Relaxed structures from a DFT study of interstitial Ag in BN (F-43m)

They can include metastable forms and reference structures, such as a clean host or a free molecule. Learned potentials proposed many of the starting structures, and made any amorphous part.

A periodic cell (AgB140N140, charge -2, net moment 1 μB), relaxed in r2SCAN with forces of up to 0.12 eV/Å left:
281
Lattice="0 -10.829 -7.2194 10.829 7.2194 0 7.2194 0 10.829" pbc="T T T"
N 0.932 -9.95 -6.321
N 2.717 -8.128 -6.318
N 9.933 -4.515 -6.324
B 3.615 -9.03 -5.415
B 1.821 -7.231 -5.412
B 5.41 -7.217 -5.419
B 7.211 -5.399 -5.415
B 9.034 -3.617 -5.425
B 10.879 -1.845 -5.423
N 2.718 -9.937 -4.508
N 0.937 -8.144 -4.507
N 4.512 -8.123 -4.51
N 2.717 -6.323 -4.507
N 6.305 -6.309 -4.514
N 4.506 -4.513 -4.512
N 8.111 -4.5 -4.516
N 9.983 -2.757 -4.517
N 6.313 -2.704 -4.512
B 1.819 -9.037 -3.603
B 3.613 -7.224 -3.604
B 7.204 -7.209 -3.616
B 1.815 -5.425 -3.595
B 5.407 -5.408 -3.608
B 9.003 -5.393 -3.615
B 3.594 -3.625 -3.6
B 7.209 -3.591 -3.612
B 10.84 -3.622 -3.613
B 5.379 -1.823 -3.58
B 9.06 -1.834 -3.644
B 10.868 -0.019 -3.592
N 2.719 -8.13 -2.697
N 6.309 -8.119 -2.709
N 4.511 -6.319 -2.701
N 8.097 -6.301 -2.714
N 2.705 -4.526 -2.693
N 6.303 -4.507 -2.704
N 9.899 -4.49 -2.709
N 4.467 -2.746 -2.697
N 8.107 -2.698 -2.714
N 11.741 -2.715 -2.702
N 9.948 -0.905 -2.703
N 11.764 0.892 -2.681
N 6.151 -1.039 -2.569
N 8.354 1.097 -2.496
B 3.615 -9.031 -1.798
B 5.411 -7.219 -1.8
B 8.993 -7.197 -1.815
B 3.609 -5.422 -1.79
B 7.202 -5.401 -1.805
B 10.784 -5.38 -1.813
B 1.82 -3.61 -1.785
B 5.398 -3.617 -1.791
B 9 -3.588 -1.812
B 12.634 -3.616 -1.802
B 3.598 -1.814 -1.79
B 7.174 -1.805 -1.8
B 10.829 -1.804 -1.804
B 5.379 -0.029 -1.785
B 9.065 0.036 -1.769
B 12.648 -0.009 -1.787
B 7.26 1.83 -1.789
B 10.883 1.812 -1.755
N 4.516 -8.126 -0.896
N 8.108 -8.116 -0.908
N 2.717 -6.324 -0.883
N 6.309 -6.316 -0.898
N 9.873 -6.275 -0.908
N 4.505 -4.524 -0.885
N 8.098 -4.498 -0.9
N 11.72 -4.507 -0.905
N 2.707 -2.713 -0.883
N 6.3 -2.736 -0.867
N 9.918 -2.703 -0.903
N 13.542 -2.714 -0.898
N 0.908 -0.903 -0.901
N 4.47 -0.911 -0.86
N 8.113 -0.895 -0.902
N 11.743 -0.91 -0.89
N 6.313 0.901 -0.906
N 11.765 2.712 -0.865
N 8.122 2.76 -0.863
N 9.94 4.529 -0.893
N 9.986 0.905 -0.842
B 5.418 -9.03 0.002
B 3.615 -7.225 0.016
B 7.215 -7.217 -0.001
B 5.41 -5.42 0.016
B 9 -5.394 -0.008
B 12.632 -5.418 -0.008
B 3.609 -3.618 0.02
B 7.199 -3.613 0.012
B 10.821 -3.606 -0.005
B 14.443 -3.619 -0.001
B 1.805 -1.805 0.006
B 5.399 -1.816 0.015
B 9.01 -1.799 -0.008
B 12.638 -1.81 0.006
B 0.011 -0.007 -0.004
B 3.596 -0.007 0.014
B 7.208 0.002 -0.015
B 10.848 0 0.026
B 5.415 1.802 -0.013
B 9.023 1.819 0.003
B 12.649 1.802 0.028
B 7.217 3.632 0.007
B 10.832 3.618 0.006
B 9.027 5.421 -0.003
N 6.322 -8.127 0.901
N 4.515 -6.324 0.918
N 8.119 -6.311 0.896
N 11.716 -6.303 0.898
N 2.711 -4.515 0.924
N 6.311 -4.523 0.92
N 9.918 -4.505 0.899
N 13.537 -4.517 0.897
N 4.505 -2.72 0.923
N 8.112 -2.709 0.906
N 11.728 -2.711 0.899
N 15.346 -2.713 0.901
N 2.703 -0.906 0.912
N 6.306 -0.908 0.905
N 9.918 -0.907 0.902
N 13.542 -0.907 0.913
N 4.509 0.9 0.905
N 8.103 0.906 0.89
N 11.742 0.9 0.923
N 6.307 2.714 0.899
N 9.907 2.723 0.893
N 8.111 4.535 0.907
N 11.726 4.522 0.9
B 7.229 -9.03 1.797
B 5.426 -7.226 1.812
B 9.024 -7.218 1.797
B 7.229 -5.421 1.801
B 10.827 -5.408 1.8
B 5.407 -3.625 1.828
B 9.022 -3.608 1.802
B 12.633 -3.612 1.8
B 16.251 -3.619 1.796
B 3.601 -1.808 1.808
B 7.207 -1.81 1.803
B 10.822 -1.808 1.8
B 14.446 -1.807 1.813
B 1.814 -0.013 1.807
B 5.41 -0.007 1.804
B 8.995 0 1.783
B 12.639 -0.002 1.824
B 7.205 1.808 1.792
B 10.789 1.814 1.778
B 14.439 1.799 1.833
B 9.005 3.626 1.797
B 12.615 3.617 1.797
B 10.825 5.421 1.802
N 11.652 2.725 2.645
N 6.333 -9.942 2.69
N 8.146 -8.13 2.69
N 6.36 -6.329 2.688
N 9.931 -6.315 2.702
N 4.509 -4.534 2.739
N 8.132 -4.515 2.704
N 11.728 -4.509 2.704
N 15.344 -4.525 2.69
N 6.314 -2.719 2.715
N 9.922 -2.71 2.704
N 13.535 -2.711 2.7
N 4.511 -0.913 2.714
N 8.104 -0.908 2.699
N 11.716 -0.908 2.696
N 15.355 -0.91 2.712
N 6.309 0.901 2.704
N 9.87 0.904 2.666
N 13.536 0.913 2.727
N 8.098 2.718 2.694
N 9.898 4.533 2.696
N 13.524 4.53 2.691
N 11.737 6.312 2.705
B 12.526 1.827 3.529
B 9.034 -9.034 3.609
B 7.267 -7.243 3.589
B 10.833 -7.221 3.603
B 5.481 -5.44 3.606
B 9.036 -5.419 3.607
B 12.632 -5.411 3.604
B 7.233 -3.618 3.61
B 10.829 -3.608 3.607
B 14.444 -3.625 3.588
B 5.407 -1.826 3.619
B 9.011 -1.811 3.602
B 12.635 -1.796 3.609
B 16.271 -1.83 3.594
B 3.612 -0.011 3.614
B 7.208 -0.005 3.603
B 10.758 -0.001 3.555
B 14.46 0.013 3.65
B 5.411 1.802 3.609
B 8.992 1.814 3.588
B 10.782 3.636 3.59
B 14.388 3.608 3.603
B 12.617 5.422 3.606
N 13.276 2.856 4.331
N 11.588 0.9 4.4
N 8.152 -6.328 4.507
N 11.729 -6.316 4.509
N 6.365 -4.518 4.512
N 9.931 -4.514 4.51
N 13.53 -4.51 4.506
N 15.349 -2.754 4.461
N 4.507 -2.738 4.531
N 8.126 -2.712 4.509
N 11.724 -2.707 4.508
N 17.262 -0.964 4.462
N 6.315 -0.91 4.512
N 9.893 -0.913 4.494
N 13.526 -0.888 4.512
N 15.559 0.802 4.485
N 4.515 0.896 4.515
N 8.105 0.904 4.503
N 9.874 2.731 4.487
N 11.655 4.575 4.499
N 13.536 6.311 4.513
B 7.257 -5.434 5.43
B 10.831 -5.416 5.414
B 5.494 -3.604 5.44
B 9.026 -3.618 5.417
B 12.634 -3.599 5.415
B 7.236 -1.798 5.416
B 10.796 -1.825 5.414
B 14.482 -1.824 5.391
B 16.39 -0.116 5.374
B 5.416 -0.009 5.415
B 9.014 0.002 5.405
B 12.441 -0.022 5.356
B 7.212 1.807 5.41
B 10.757 1.833 5.387
B 13.654 2.001 5.396
B 12.543 3.669 5.401
B 14.435 5.399 5.417
B 15.04 1.612 5.628
N 15.566 -1.111 6.123
N 12.914 1.048 6.151
N 8.146 -4.516 6.327
N 6.367 -2.681 6.324
N 9.909 -2.724 6.317
N 8.129 -0.896 6.314
N 11.653 -0.946 6.314
N 6.318 0.899 6.315
N 9.901 0.909 6.308
N 17.242 0.873 6.343
N 11.581 2.811 6.316
N 13.532 4.511 6.299
N 15.347 6.309 6.317
N 15.6 2.741 6.428
Ag 14.399 0.195 7.036
B 7.272 -3.591 7.244
B 9.03 -1.803 7.225
B 7.224 -0.002 7.216
B 10.799 -0.004 7.224
B 9.015 1.812 7.215
B 12.445 1.85 7.228
B 14.453 3.56 7.185
B 10.759 3.662 7.213
B 16.256 5.407 7.219
B 16.406 1.846 7.341
N 8.152 -2.692 8.136
N 6.327 -0.905 8.119
N 9.914 -0.906 8.131
N 8.123 0.901 8.116
N 9.9 2.721 8.125
N 13.524 2.703 8.104
N 15.354 4.506 8.12
N 11.655 0.902 8.164
N 17.271 2.757 8.192
B 7.231 -1.8 9.028
B 9.023 -0.001 9.027
B 10.8 1.803 9.039
B 12.636 3.609 9.008
B 16.269 3.626 9.043
B 14.445 5.402 9.011
N 9.914 0.9 9.939
N 11.725 2.709 9.922
N 13.53 4.518 9.921

A periodic cell (AgB64N64, charge +3, net moment 2 μB), relaxed in HSE06:
129
Lattice="-7.2194 0 7.2194 0 7.2194 7.2194 -7.2194 7.2194 0" pbc="T T T"
B -1.805 1.806 0.013
B -3.608 3.609 0.029
B -5.414 5.416 0.041
B -7.221 7.222 0.029
B -3.605 1.825 1.819
B -5.413 3.616 1.834
B -1.823 3.606 1.819
B -7.214 5.417 1.834
B -3.615 5.414 1.834
B -9.006 7.225 1.819
B -5.416 7.215 1.834
B -7.224 9.006 1.819
N -2.708 2.709 2.723
N -4.512 4.514 2.731
N -6.317 6.318 2.731
N -8.121 8.122 2.723
B -5.416 1.826 3.64
B -7.218 3.612 3.636
B -3.614 3.615 3.63
B -9.005 5.414 3.64
B -5.415 5.416 3.63
B -1.824 5.418 3.64
B -7.215 7.216 3.63
B -3.611 7.219 3.636
B -10.766 7.284 3.629
B -9.024 9.025 3.616
B -5.412 9.005 3.64
B -7.282 10.767 3.629
N -4.512 2.711 4.536
N -6.318 4.512 4.532
N -2.709 4.513 4.536
N -8.12 6.318 4.536
N -4.511 6.319 4.532
N -6.317 8.121 4.536
N -9.887 8.162 4.543
N -8.161 9.888 4.543
B -7.228 1.807 5.438
B -9.024 3.602 5.438
B -5.421 3.607 5.421
B -7.224 5.41 5.422
B -3.605 5.422 5.421
B -9.002 7.226 5.449
B -5.408 7.225 5.422
B -1.806 7.229 5.438
B -10.823 9.048 5.45
B -7.225 9.003 5.45
B -3.601 9.024 5.438
B -9.046 10.824 5.449
B -10.753 5.439 5.509
B -12.609 7.298 5.51
B -5.439 10.753 5.51
B -7.296 12.611 5.509
N -6.32 2.712 6.343
N -8.118 4.51 6.342
N -4.508 4.509 6.322
N -6.321 6.322 6.322
N -2.711 6.321 6.342
N -8.121 8.122 6.346
N -4.509 8.119 6.343
N -9.928 9.929 6.346
N -9.884 6.329 6.386
N -11.721 8.166 6.386
N -6.327 9.885 6.386
N -8.164 11.722 6.386
B -5.414 5.416 7.109
B -7.265 3.566 7.199
B -9.033 5.41 7.248
B -7.23 7.231 7.23
B -3.564 7.266 7.199
B -12.639 9.017 7.248
B -5.409 9.034 7.248
B -10.818 10.819 7.23
B -9.015 12.641 7.248
B -10.821 7.229 7.277
B -9.024 9.025 7.255
B -7.227 10.822 7.277
N -8.12 2.71 8.14
N -9.93 4.511 8.144
N -8.165 6.327 8.112
N -13.539 8.119 8.144
N -2.709 8.121 8.14
N -6.326 8.166 8.112
N -11.723 9.884 8.112
N -4.51 9.931 8.144
N -9.883 11.723 8.112
N -8.118 13.54 8.144
N -6.285 4.546 8.163
N -11.73 6.319 8.151
N -4.544 6.286 8.163
N -9.922 8.127 8.16
N -8.126 9.924 8.16
N -6.318 11.732 8.151
B -7.378 5.457 9.009
B -5.456 7.38 9.009
B -12.592 10.67 9.009
B -10.67 12.594 9.009
B -5.415 5.416 9.092
B -9.045 7.23 9.059
B -10.82 9.004 9.058
B -7.229 9.047 9.058
B -9.003 10.821 9.059
N -6.422 6.425 9.727
N -11.626 11.625 9.727
N -8.135 4.518 9.947
N -4.516 8.137 9.947
N -13.532 9.914 9.947
N -9.913 13.533 9.947
N -9.93 6.318 9.954
N -11.731 8.119 9.953
N -8.129 8.13 9.957
N -9.92 9.921 9.957
N -6.317 9.931 9.954
N -8.118 11.732 9.954
B -7.253 7.255 10.87
B -9.024 9.025 10.862
B -10.796 10.796 10.87
Ag -12.633 12.635 11.191
N -8.12 6.306 11.754
N -9.926 8.123 11.756
N -6.305 8.122 11.754
N -11.743 9.929 11.754
N -8.122 9.928 11.756
N -9.928 11.744 11.754
N -13.818 11.45 12
N -11.45 13.82 12
N -8.121 8.122 13.556
N -9.928 9.929 13.556
N -11.739 11.739 13.564
N -13.529 13.531 13.564

A periodic cell (AgB64N64, charge +2, net moment 1 μB), relaxed in HSE06 with forces of up to 0.30 eV/Å left:
129
Lattice="-7.2194 0 7.2194 0 7.2194 7.2194 -7.2194 7.2194 0" pbc="T T T"
B -5.419 5.422 1.659
N -2.712 2.715 2.691
N -4.55 4.553 2.655
N -6.288 6.29 2.655
N -8.126 8.129 2.691
B -1.81 1.812 3.604
B -3.57 3.573 3.628
B -7.268 7.271 3.628
B -5.419 5.422 3.695
N -4.515 2.719 4.485
N -6.324 4.517 4.498
N -2.717 4.518 4.485
N -8.121 6.326 4.485
N -4.514 6.327 4.498
N -9.933 8.127 4.496
N -6.323 8.124 4.485
N -8.124 9.936 4.496
B -3.61 1.811 5.397
B -5.415 3.614 5.407
B -1.809 3.613 5.397
B -7.227 5.426 5.407
B -3.611 5.418 5.407
B -9.03 7.231 5.397
B -5.423 7.23 5.407
B -7.228 9.032 5.397
N -6.323 2.719 6.292
N -8.122 4.518 6.292
N -4.517 4.52 6.295
N -9.928 6.31 6.295
N -6.321 6.324 6.295
N -2.716 6.326 6.292
N -11.751 8.132 6.295
N -8.125 8.128 6.293
N -4.515 8.124 6.292
N -9.932 9.935 6.293
N -6.307 9.931 6.295
N -8.129 11.753 6.295
B -5.421 1.832 7.195
B -7.221 3.621 7.204
B -3.617 3.619 7.198
B -9.009 5.42 7.195
B -5.419 5.422 7.204
B -1.829 5.423 7.195
B -7.222 7.224 7.198
B -3.618 7.223 7.204
B -10.807 7.253 7.176
B -9.029 9.032 7.19
B -5.418 9.012 7.195
B -7.25 10.81 7.176
N -8.123 2.718 8.11
N -9.909 4.519 8.104
N -6.32 4.521 8.1
N -8.121 6.324 8.096
N -4.518 6.323 8.1
N -9.926 8.134 8.089
N -6.321 8.123 8.096
N -2.715 8.126 8.11
N -13.541 8.152 8.104
N -11.736 9.94 8.096
N -8.131 9.929 8.089
N -4.516 9.911 8.104
N -9.937 11.739 8.096
N -8.149 13.544 8.104
N -11.636 6.425 8.311
N -6.422 11.638 8.31
B -7.227 1.834 9.014
B -9.007 3.614 9.014
B -5.419 3.624 9.004
B -7.217 5.422 9.004
B -3.621 5.422 9.004
B -10.679 5.456 9.035
B -9.009 7.235 8.993
B -5.419 7.22 9.004
B -1.831 7.23 9.015
B -12.604 7.382 9.035
B -7.232 9.012 8.993
B -3.612 9.009 9.015
B -10.825 9.051 8.994
B -5.454 10.681 9.035
B -9.048 10.828 8.993
B -7.379 12.606 9.035
N -8.119 4.519 9.91
N -9.89 6.331 9.931
N -6.323 6.326 9.901
N -8.131 8.134 9.886
N -4.516 8.122 9.91
N -11.729 8.171 9.93
N -13.542 9.941 9.91
N -9.926 9.929 9.887
N -6.328 9.892 9.93
N -11.735 11.737 9.901
N -8.168 11.732 9.931
N -9.939 13.544 9.91
B -7.218 3.623 10.816
B -9.02 5.423 10.805
B -5.419 5.422 10.804
B -10.824 7.237 10.817
B -7.234 7.237 10.782
B -3.62 7.221 10.816
B -12.638 9.041 10.805
B -9.029 9.032 10.796
B -5.42 9.022 10.805
B -10.824 10.827 10.782
B -7.234 10.826 10.817
B -9.038 12.64 10.805
N -8.173 6.337 11.662
N -9.933 8.127 11.699
N -6.334 8.176 11.662
N -11.723 9.887 11.662
N -8.125 9.936 11.699
N -13.53 11.75 11.713
N -9.884 11.726 11.662
N -11.747 13.533 11.713
B -7.3 5.481 12.563
B -9.048 7.241 12.606
B -5.479 7.303 12.563
B -10.819 9.012 12.606
B -7.238 9.051 12.606
B -12.579 10.76 12.563
B -9.01 10.822 12.606
B -10.758 12.582 12.563
N -11.439 11.441 13.315
N -13.84 13.843 13.314
N -8.182 8.185 13.517
N -9.876 9.879 13.517
Ag -12.636 12.639 14.011
B -7.302 7.305 14.401
B -9.029 9.032 14.425
B -10.756 10.759 14.401

A periodic cell (AgB64N64, charge +1), relaxed in HSE06 with forces of up to 0.25 eV/Å left:
129
Lattice="-7.2194 0 7.2194 0 7.2194 7.2194 -7.2194 7.2194 0" pbc="T T T"
B -1.727 3.307 1.744
B -3.907 5.493 1.753
B -5.461 7.237 1.823
B -7.197 8.972 1.823
N -2.504 2.404 2.517
N -4.81 4.712 2.519
N -6.373 6.347 2.723
N -8.086 8.061 2.723
Ag -3.533 3.675 3.534
B -5.5 5.443 3.613
B -7.232 7.202 3.628
B -8.99 8.933 3.611
B -5.425 9.009 3.638
B -3.655 7.217 3.664
B -7.219 10.78 3.662
B -1.738 5.481 3.908
N -6.337 4.499 4.525
N -8.133 6.3 4.53
N -4.523 6.304 4.529
N -9.934 8.096 4.524
N -6.325 8.109 4.531
N -8.131 9.912 4.528
N -4.656 2.557 4.663
N -2.511 4.705 4.811
B -5.436 3.572 5.445
B -7.227 5.402 5.425
B -9.031 7.207 5.425
B -5.427 7.21 5.436
B -10.861 8.997 5.444
B -7.224 9.007 5.436
B -3.629 9.009 5.435
B -5.424 10.805 5.434
B -3.603 5.442 5.506
B -1.815 7.235 5.467
B -8.991 10.832 5.507
B -7.199 12.619 5.467
N -6.338 2.697 6.344
N -8.129 4.499 6.329
N -4.518 4.499 6.342
N -9.934 6.303 6.33
N -6.324 6.304 6.33
N -11.736 8.095 6.344
N -8.13 8.11 6.33
N -4.524 8.11 6.332
N -9.934 9.916 6.342
N -6.325 9.91 6.332
N -2.717 6.346 6.377
N -8.087 11.717 6.377
B -7.204 3.596 7.212
B -9.006 5.426 7.201
B -5.417 5.402 7.234
B -10.837 7.23 7.212
B -7.215 7.219 7.223
B -3.619 7.202 7.24
B -12.639 9.013 7.234
B -9.031 9.017 7.234
B -5.426 9.008 7.234
B -1.813 8.973 7.206
B -10.835 10.817 7.24
B -7.232 10.815 7.24
B -3.651 10.782 7.229
B -5.459 12.62 7.206
B -7.229 14.423 7.236
B -9.027 12.626 7.255
N -8.058 2.648 8.065
N -9.912 4.515 8.136
N -6.323 4.499 8.135
N -8.12 6.314 8.125
N -4.524 6.3 8.139
N -11.784 6.375 8.066
N -13.541 8.111 8.13
N -9.935 8.11 8.135
N -6.323 8.11 8.136
N -2.716 8.062 8.094
N -11.741 9.912 8.141
N -8.133 9.91 8.139
N -4.521 9.913 8.139
N -9.934 11.719 8.141
N -6.37 11.718 8.094
N -8.129 13.523 8.135
B -7.194 5.426 9.013
B -9.008 7.24 9.013
B -5.417 7.207 9.039
B -3.6 8.934 9
B -10.837 9.016 9.042
B -7.226 9.017 9.039
B -12.637 10.816 9.043
B -9.034 10.816 9.041
B -5.5 10.834 9
B -10.837 12.619 9.041
B -7.248 12.627 9.036
B -9.026 14.405 9.035
B -9.594 4.837 9.592
N -8.132 4.516 9.92
N -9.919 6.302 9.922
N -6.324 6.303 9.94
N -11.741 8.104 9.944
N -8.131 8.11 9.94
N -4.518 8.096 9.94
N -13.55 9.912 9.943
N -9.938 9.912 9.943
N -6.337 9.916 9.94
N -11.742 11.715 9.943
N -8.136 11.719 9.941
N -9.934 13.518 9.94
B -7.205 7.228 10.843
B -9.035 9.015 10.844
B -10.838 10.815 10.846
B -7.233 10.817 10.844
B -12.638 12.618 10.845
B -9.034 12.619 10.845
B -10.836 14.419 10.843
B -5.437 8.995 10.869
N -9.937 8.104 11.747
N -6.338 8.095 11.742
N -11.741 9.912 11.748
N -8.136 9.912 11.747
N -13.55 11.715 11.747
N -9.938 11.715 11.747
N -11.741 13.517 11.747
N -8.061 6.373 11.788
B -7.226 9.014 12.646
B -9.035 10.816 12.645
B -10.836 12.618 12.646
B -12.639 14.426 12.647
N -8.125 8.111 13.547
N -13.542 13.528 13.548
N -9.936 9.912 13.556
N -11.74 11.716 13.557

A periodic cell (AgB64N64, net moment 1 μB), relaxed in HSE06 with forces of up to 0.15 eV/Å left:
129
Lattice="-7.2194 0 7.2194 0 7.2194 7.2194 -7.2194 7.2194 0" pbc="T T T"
B -3.598 3.58 0.027
B -4.338 5.458 1.766
B -5.505 7.271 1.843
B -7.202 8.998 1.825
N -2.492 2.483 2.534
N -5.067 4.658 2.568
N -6.414 6.374 2.742
N -8.098 8.082 2.727
Ag -3.64 3.752 3.46
B -9.033 5.402 3.634
B -10.824 7.209 3.631
B -7.257 7.229 3.641
B -3.598 7.195 3.642
B -8.993 8.979 3.603
B -5.409 9.003 3.64
B -7.189 10.797 3.646
B -5.581 5.459 3.678
N -8.139 6.305 4.543
N -4.516 6.297 4.516
N -9.929 8.105 4.528
N -6.319 8.109 4.536
N -8.111 9.911 4.529
N -6.364 4.497 4.559
N -4.648 2.563 4.657
N -2.498 4.689 4.732
B -7.214 1.787 5.436
B -9.021 3.593 5.436
B -10.826 5.398 5.44
B -7.231 5.4 5.445
B -12.63 7.203 5.432
B -9.033 7.21 5.438
B -5.413 7.209 5.434
B -1.789 7.212 5.449
B -10.854 9.001 5.44
B -7.222 9.009 5.433
B -3.605 9.004 5.438
B -5.409 10.802 5.439
B -7.202 12.618 5.444
B -5.427 3.566 5.454
B -3.566 5.423 5.466
B -8.995 10.84 5.462
N -8.103 4.495 6.326
N -4.5 4.494 6.333
N -6.308 6.302 6.332
N -8.123 8.103 6.337
N -4.51 8.108 6.333
N -9.929 9.912 6.333
N -6.319 9.904 6.331
N -6.324 2.689 6.35
N -9.928 6.29 6.353
N -2.705 6.337 6.365
N -11.726 8.087 6.353
N -8.1 11.713 6.357
B -7.187 3.584 7.228
B -8.966 5.397 7.217
B -5.397 5.397 7.234
B -10.831 7.21 7.232
B -7.2 7.208 7.233
B -3.601 7.203 7.238
B -12.63 9.009 7.238
B -9.033 9.003 7.231
B -5.413 9.007 7.233
B -1.789 8.993 7.23
B -10.824 10.811 7.232
B -7.258 10.8 7.213
B -9.026 12.621 7.241
B -5.505 12.601 7.171
B -7.233 14.427 7.234
N -11.884 6.39 8.047
N -8.039 2.659 8.095
N -9.758 4.423 8.094
N -6.294 4.492 8.137
N -8.087 6.303 8.136
N -4.505 6.3 8.139
N -13.553 8.123 8.135
N -9.928 8.086 8.15
N -6.308 8.107 8.138
N -2.705 8.076 8.103
N -11.724 9.903 8.14
N -8.14 9.897 8.135
N -4.516 9.924 8.143
N -9.927 11.714 8.139
N -6.412 11.698 8.066
N -8.135 13.526 8.133
B -8.89 3.469 9.01
B -7.179 5.394 9.047
B -8.965 7.224 9.044
B -5.398 7.207 9.044
B -10.826 9.001 9.043
B -7.231 8.996 9.042
B -3.564 8.973 9.019
B -12.619 10.807 9.045
B -9.033 10.807 9.039
B -5.583 10.766 8.983
B -10.825 12.618 9.043
B -7.271 12.629 9.033
B -9.026 14.42 9.04
B -10.108 5.092 9.351
N -6.294 6.302 9.947
N -11.729 8.091 9.94
N -8.102 8.114 9.945
N -4.5 8.105 9.945
N -13.515 9.899 9.949
N -9.928 9.902 9.946
N -6.364 9.881 9.943
N -11.722 11.711 9.947
N -8.137 11.715 9.944
N -9.926 13.52 9.945
N -8.052 4.479 9.96
N -9.754 6.346 10.018
B -9.021 9.005 10.848
B -7.187 7.213 10.856
B -5.428 8.987 10.875
B -10.825 10.809 10.851
B -7.243 10.807 10.854
B -12.619 12.616 10.853
B -8.89 5.436 10.972
N -8.037 6.345 11.783
N -9.922 8.102 11.752
N -6.324 8.09 11.75
N -11.723 9.905 11.754
N -8.13 9.905 11.754
N -13.514 11.711 11.76
N -9.928 11.713 11.756
N -11.724 13.518 11.756
N -8.117 8.11 13.55
N -13.553 13.525 13.536
N -9.922 9.907 13.557
N -11.729 11.718 13.567

A periodic cell (AgB64N64, charge -1), relaxed in HSE06 with forces of up to 0.21 eV/Å left:
129
Lattice="-7.2194 0 7.2194 0 7.2194 7.2194 -7.2194 7.2194 0" pbc="T T T"
B -1.786 1.778 0.015
B -3.583 3.59 0.043
B -4.354 5.49 1.738
B -3.561 1.768 1.804
B -9.026 7.204 1.821
B -5.518 7.269 1.829
B -7.204 9.001 1.823
N -2.489 2.49 2.535
N -5.092 4.651 2.561
N -6.424 6.381 2.741
N -8.1 8.084 2.729
Ag -3.636 3.778 3.446
B -9.032 5.401 3.637
B -10.824 7.211 3.633
B -7.259 7.229 3.64
B -3.575 7.18 3.635
B -8.997 8.985 3.599
B -5.403 8.994 3.638
B -7.184 10.798 3.643
B -5.423 1.774 3.657
B -5.579 5.444 3.656
N -8.142 6.304 4.547
N -4.51 6.296 4.512
N -9.929 8.104 4.531
N -6.318 8.106 4.536
N -8.108 9.91 4.529
N -6.365 4.495 4.56
N -4.648 2.559 4.662
N -2.488 4.688 4.73
B -7.213 1.788 5.436
B -9.018 3.592 5.44
B -5.422 3.564 5.448
B -10.828 5.396 5.448
B -7.228 5.395 5.445
B -12.634 7.205 5.431
B -9.039 7.205 5.445
B -5.404 7.204 5.428
B -1.784 7.21 5.448
B -10.859 9.003 5.439
B -7.221 9.007 5.432
B -3.599 9.002 5.441
B -5.404 10.802 5.444
B -7.204 12.62 5.441
B -3.56 5.418 5.454
B -8.996 10.842 5.457
N -6.324 2.69 6.35
N -8.099 4.493 6.327
N -4.496 4.492 6.332
N -6.304 6.299 6.332
N -8.123 8.099 6.339
N -4.507 8.106 6.333
N -9.929 9.908 6.335
N -6.319 9.901 6.331
N -9.934 6.283 6.364
N -2.702 6.336 6.364
N -11.731 8.088 6.351
N -8.102 11.709 6.356
B -7.186 3.58 7.232
B -8.966 5.382 7.232
B -5.393 5.393 7.232
B -10.859 7.198 7.24
B -7.199 7.203 7.237
B -3.597 7.204 7.238
B -12.633 9.01 7.237
B -9.039 8.994 7.236
B -5.406 9.011 7.236
B -10.823 10.808 7.23
B -7.262 10.799 7.211
B -9.026 12.62 7.238
B -5.522 12.612 7.166
B -7.235 14.43 7.231
N -11.959 6.408 8.015
N -8.032 2.655 8.1
N -9.727 4.4 8.107
N -6.289 4.49 8.137
N -8.081 6.299 8.141
N -4.502 6.3 8.139
N -13.563 8.133 8.134
N -6.305 8.106 8.139
N -2.704 8.078 8.104
N -11.722 9.901 8.141
N -8.143 9.891 8.135
N -4.516 9.925 8.142
N -9.926 11.712 8.14
N -6.426 11.697 8.054
N -8.137 13.527 8.132
N -9.934 8.072 8.157
B -8.89 3.486 9.008
B -5.394 7.209 9.047
B -10.826 8.991 9.044
B -7.228 8.995 9.046
B -12.616 10.804 9.045
B -9.032 10.803 9.04
B -5.59 10.782 8.99
B -10.823 12.617 9.043
B -7.27 12.629 9.031
B -7.177 5.387 9.054
B -8.96 7.211 9.062
B -10.193 5.175 9.294
N -6.289 6.303 9.95
N -11.725 8.081 9.936
N -8.096 8.115 9.948
N -4.497 8.107 9.947
N -9.927 9.9 9.947
N -6.367 9.879 9.944
N -11.719 11.71 9.949
N -8.138 11.713 9.945
N -9.926 13.519 9.946
N -8.037 4.476 9.965
N -13.508 9.894 9.95
N -9.707 6.342 10.055
B -7.184 7.212 10.862
B -9.017 9.003 10.851
B -10.823 10.806 10.853
B -7.239 10.806 10.854
B -12.617 12.615 10.857
B -8.88 5.44 10.962
N -8.027 6.342 11.791
N -9.916 8.104 11.756
N -6.323 8.092 11.75
N -11.72 9.902 11.755
N -8.129 9.906 11.755
N -13.509 11.708 11.763
N -9.928 11.711 11.758
N -11.723 13.518 11.757
N -13.566 13.526 13.524
N -8.117 8.112 13.55
N -9.918 9.907 13.558
N -11.729 11.721 13.572
